AlB6N6As (Fmm2) by GFN1-xTB (tight binding) → volume per atom 11.4 Å³ per atom
Cu₅NiSn₂ (Pmm2), uniaxial strain ∥ [010]: -0.8% by SevenNet-0 (machine-learned potential) → volume per atom 14.1 Å³ per atom
alpha-Si3N4 (P31c) by GFN1-xTB (tight binding) → volume per atom 11.4 Å³ per atom; vs observed: volume 10.49 Å³/atom (diffraction)
TaAg₃ (Pm3̄m) by MS2 → volume per atom 17.2 Å³ per atom
PrMnCo (Ima2), under biaxial strain of -2.4% in the (001) plane by MACE-MPA-0 (machine-learned potential) (remark: doubtful: it relaxed to a cell whose proportions differ from the given one's by over 8%) → volume per atom 17.4 Å³ per atom
Zn₂SO₄ (P2/c), under biaxial strain of +1.5% in the (001) plane by MACE-MPA-0+D3(BJ) (machine-learned potential) → volume per atom 14.6 Å³ per atom
rutile germanium(IV) oxide by DFT (LDA) → volume per atom 9.2 Å³ per atom; vs observed: volume 9.23 Å³/atom (diffraction)
B5P4Sb (Imm2) by GFN1-xTB (tight binding) → volume per atom 12.7 Å³ per atom
cubic TiS2 (Fd-3m) by DFT-PBE → volume per atom 19.7 Å³ per atom; vs observed: TiS2 (C2/m): volume 39.12 Å³/atom (diffraction)
C14 HfFe₂ (P6₃/mmc), under an applied pressure of 10 GPa by DFT-PBE → volume per atom 13.3 Å³ per atom
BaSrPI (R3m) by DFT-PBE → volume per atom 38.2 Å³ per atom
ordered Ti₀.₅Hf₀.₅O₂ (Cmmm) by PBE+U → volume per atom 11.8 Å³ per atom
Ba₂Sb₂O₅ (P2₁/c), under biaxial strain of +1% in the (001) plane by DFT-PBE → volume per atom 18.7 Å³ per atom
Cr₁₁MnAs₇ (Pm) by DFT-PBE → volume per atom 14.0 Å³ per atom
ordered TlGeBr₁.₅I₁.₅ (Pmmm), under an applied pressure of 1.5 GPa by DFT-PBE → volume per atom 35.3 Å³ per atom
LaNi₂VO₇ (Pmmn) by PBE+U → volume per atom 13.4 Å³ per atom
Fe₂Co₂Ni₃ (I4mm) by EAM (force field) → volume per atom 11.2 Å³ per atom
Ga₃P₂As (Imm2) by PBEsol+D3 → volume per atom 21.0 Å³ per atom
CuFe (P-6m2) by EAM (force field) → volume per atom 11.9 Å³ per atom
ordered Mg₀.₂₅Hg₀.₇₅Se (Pm) by DFT-r2SCAN → volume per atom 28.8 Å³ per atom
ordered PdSe₀.₅Te₀.₅ (P6̄m2), under biaxial strain of +2% in the (0001) plane by DFT-PBE → volume per atom 20.9 Å³ per atom
HfTaC2 (P4/mmm) by DFT (LDA) → volume per atom 11.3 Å³ per atom
Co4GeSi (P-6m2) by DFT-PBE → volume per atom 11.1 Å³ per atom
Ta3Mn3Sb2 (Pmm2) by PET-OMat-S (machine-learned potential) → volume per atom 16.8 Å³ per atom